First-principles data

tetragonal bismuth chloride oxide (P4/nmm, No. 129) by r2SCAN+D4 → heat of formation -1.48 eV atom⁻¹ [observed: formation enthalpy -369 kJ/mol (tetragonal)]
ScTiPt2In (P4_2/mnm, No. 136) by DFT-r2SCAN → mean atomic volume 18.0 Å³/atom
Sc2Ni3Si (P6_3/mmc, No. 194) by DFT-r2SCAN → relative excess of the density of states just below the Fermi level over that just above 4 %, electronic density of states N(E) just above or just below EF, whichever is smaller 0.53 per eV per atom
Ca3Mn2O5 (C2/m, No. 12) by r2SCAN+U → net spin moment 0.00 μB/atom
sodium sulphate-V by DFT-r2SCAN → mean atomic volume 12.5 Å³/atom [observed: volume 12.67 Å³/atom (diffraction)]
Zr3Fe2H8 (Cmmm, No. 65) by DFT-r2SCAN → maximum atomic magnetic moment μ_max 1.76 Bohr magnetons, saturation magnetisation μ_0M_s 0.00 T, magnitude of the spin polarization at the Fermi level 0.0 %, energy by which FM order is favored over the best competing order -93 meV per magnetic atom
Ba2CrO4 (Cmce, No. 64) by r2SCAN+U → calculated bandgap 0.73 eV
ThMnCoSb2 (I4/mmm, No. 139) by DFT-r2SCAN → mean atomic volume 21.1 Å³/atom
NdCrO4 (I41/amd) by DFT-PBE (remark: 4f moments left out) → maximum atomic magnetic moment μ_max 0.74 Bohr magnetons, saturation magnetisation μ_0M_s 0.13 T, magnitude of the spin polarization at the Fermi level 100 %, energy by which FM order is favored over the best competing order 6 meV per magnetic atom [observed: ordered moment 0.66 μB (for Cr, at 2 K, by neutron diffraction, on a powder)]
CsAu4Sn2 (Cmme, No. 67) by DFT-r2SCAN → heat of formation -0.16 eV atom⁻¹
TiPtAl (P63/mmc) by DFT-r2SCAN → heat of formation -0.98 eV atom⁻¹
Li5CuS3 (P3m1) by PBEsol, at 300 K with vibrations → vibrationally corrected PBEsol equilibrium volume at 300 K 14.97 Å³/atom
BaPb(BO3)2 (R-3, No. 148) by r2SCAN+rVV10 → mass per unit volume 5.66 g/cm^3, energy relative to competing phases 6 meV atom⁻¹, cohesive energy (E_coh) 5.87 eV atom⁻¹
AgSe (P6_3/mmc, No. 194) by DFT-r2SCAN → mass per unit volume 7.46 g/cm^3, energy relative to competing phases 105 meV atom⁻¹, cohesive energy (E_coh) 2.70 eV atom⁻¹, density of states at the Fermi level 0.54 per eV per atom
BaCa(CO3)2 (R3m) by r2SCAN+rVV10 → mass per unit volume 3.79 g/cm^3, energy relative to competing phases 60 meV atom⁻¹, cohesive energy (E_coh) 6.13 eV atom⁻¹ [observed: BaCa(CO3)2 (alstonite): density 3.67 g/cm³ (single crystal)]
Sr2CoO3F (Aea2) by DFT-r2SCAN → mean atomic volume 13.6 Å³/atom
TlHg2SbTe4 (R-3m, No. 166) by r2SCAN+rVV10 → G-modulus 13 GPa, modulus of elasticity in tension 34 GPa
Nb2I7Cl (Cc) by PET-MAD, harmonic (on a structure that the potential relaxed and DFT didn't) → lowest zone-center optical phonon frequency (MLIP, imaginary shown as negative) 9 1/cm, highest zone-centre mode wavenumber from an ML force field neglecting LO/TO splitting 347 1/cm, lowest phonon frequency at cell-doubling wavevectors from a machine-learning potential (negative if imaginary) 6 1/cm, wavenumber of the largest imaginary mode from a machine-learned force field (written as negative, 0 if absent) 0 1/cm, phonon ω_max (MLIP) 347 1/cm, average phonon frequency from a machine-learning interatomic potential 109 1/cm
barium manganese arsenide (I4/mmm, No. 139) by DFT-r2SCAN → mass per unit volume 5.64 g/cm^3, energy relative to competing phases -184 meV atom⁻¹, cohesive energy (E_coh) 3.84 eV atom⁻¹
HoPtSn (P-62m, No. 189) by DFT-PBE (remark: 4f moments left out) → net spin moment 0.00 μB/atom
Ba3PbS4 (Pmmm, No. 47) by r2SCAN+rVV10 → mass per unit volume 5.00 g/cm^3, energy relative to competing phases 14 meV atom⁻¹, cohesive energy (E_coh) 4.75 eV atom⁻¹
KSbSeS (Cc, No. 9) by mBJ → calculated TB-mBJ bandgap 1.78 eV
PaPtGe (Imm2, No. 44) by DFT-r2SCAN → heat of formation -0.96 eV atom⁻¹
Rb2CrBr2Cl2 (Cmce, No. 64) by r2SCAN+rVV10 → calculated bandgap 0.74 eV
NiCoMnSe3 (Cc, No. 9) by DFT-r2SCAN → calculated direct band gap 0.56 eV
Ni2FeO3(OH) (Pm, No. 6) by r2SCAN+U → heat of formation -1.28 eV atom⁻¹
LaZn2 (P6/mmm) by DFT-PBE → G-modulus 22 GPa, modulus of elasticity in tension 58 GPa
Tl2HgSiTe4 (C222, No. 21) by r2SCAN+rVV10 → mean atomic volume 32.5 Å³/atom
Ba3P14 (R32, No. 155) by DFT-HSE06 → calculated bandgap 1.71 eV
RbCr2F7 (P4/mmm, No. 123) by r2SCAN+U → mean atomic volume 14.9 Å³/atom
KCaCu2P2 (P6_3/mmc, No. 194) by DFT-r2SCAN → mass per unit volume 3.62 g/cm^3, energy relative to competing phases 5 meV atom⁻¹, cohesive energy (E_coh) 3.62 eV atom⁻¹, density of states at the Fermi level 0.19 per eV per atom
magnesium polonide (F-43m, No. 216), temperature: 300, mass of: Mg, mass: 112.4 by Boltzmann equation in r2SCAN, with Mg's mass set to 112.4 → wave-like tunneling fraction of the lattice thermal conductivity at 300 K from the Boltzmann transport equation in r2SCAN with the mass of one element altered 1 %, relative weight of four-phonon processes in the scattering of heat-conducting phonons at 300 K after changing the mass of one atomic species (r2SCAN Boltzmann transport) 32 %, mean free path Λ50 at which the normalized cumulative κ_lat reaches 0.5 (r²SCAN BTE, one element's mass modified, T = 300 K) 232.8 nm, a-axis lattice thermal conductivity κ_lat at 300 K with mass substitution on one element (r2SCAN, phonon BTE) 7.59 W/m-K, b-axis lattice thermal conductivity at 300 K (BTE, r2SCAN) with the atomic mass of one element changed 7.59 W/m-K, κL along c at 300 K (r2SCAN BTE, mass of one atomic species changed) 7.59 W/m-K